Calculated properties

AgCuSrSiSSe3 in P1 / MACE-MPA-0 (machine-learned potential) / mean atomic volume: 23.3 A^3/atom
PbSnC3Si3 in Pm / optB88-vdW / mean atomic volume: 16.5 A^3/atom
Al2PtV in P4/mmm / vdW-DF2 / mean atomic volume: 15.2 A^3/atom
MgCd2Zn3Te6 in P3m1 / rVV10 / mean atomic volume: 32.8 A^3/atom
SiP in R3m / rev-vdW-DF2 / mean atomic volume: 20.5 A^3/atom; vs observed: SiP (Cmc21): volume 20.64 Å³/atom (293 K, diffraction)
Zr4C2TeSe in P-6m2 / PBEsol / mean atomic volume: 16.8 A^3/atom
ordered Ca3Al0.5Ga1.5As4 in P1 / r2SCAN / mean atomic volume: 24.2 A^3/atom
Cu3Sc2YO6 in C2/m / PBEsol (remark: doubtful: it relaxed to a cell whose proportions differ from the given one's by over 8%) / mean atomic volume: 13.3 A^3/atom